Benchmark for C16H26FeSe2Si2 (P-1)

### Volume
| source | value | notes |
|---|---|---|
| r²SCAN+rVV10 | 10.07 Å³/atom | calculated |
| experiment | 10.76 Å³/atom | 200 K, diffraction |